Within LAK, trigonal Al$_3$PAsSb in P3m1, #156 is found to have a cell volume per atom of 24.8 Å³/atom.

Ge₂SeSO₆ in #6 was studied in GGA-PBE, where its electron band mass equals 0.62 mₑ.

Within GGA-PBE, trigonal Cr$_2$NCl in P3m1, #156 (remark: doubtful) is found to have a near-Fermi-level density of states (DOS, window half-width ≈ 0.2 eV) of 1.070 states/eV per atom and a mean magnitude of the group velocity on the Fermi surface of 1.455 10⁵ m/s.

Within optB86b-vdW, FeCoO2 in P3m1 (+1.5% uniaxial strain along [0001]) is found to have a near-Fermi-level density of states (DOS, window half-width ≈ 0.4 eV) of 1.119 states/eV per atom, a spin polarisation of the electronic states near the Fermi level of -66.81 % and a maximum site-projected spin moment of 3.620 μ_B.

monoclinic Pb$_2$Se$_2$VO$_8$Cl in P2$_1$, #4 (+1.5% shear strain between [010] and [100]) was studied in r²SCAN, where its average nearest-neighbor distance equals 1.905 angstrom, its shortest O–neighbor distance in the first coordination shell equals 1.636 angstrom and its longest center-to-vertex distance in the O coordination polyhedron equals 1.976 angstrom.

Within GGA-PBEsol, ScInGa2S6 in R3 is found to have a calculated minimum vertical band gap of 1.359 eV.

corundum-type Mg$_4$Ta$_2$O$_9$ (-1.2% biaxial strain in the (11-20) plane) was studied in r²SCAN, where its calculated minimum vertical band gap equals 4.706 eV.

Within GGA-PBEsol, Ni in Fm-3m is found to have a cell volume per atom of 10.4 Å³/atom. Experiment gives it a volume of 10.94 Å³/atom (293 K, diffraction).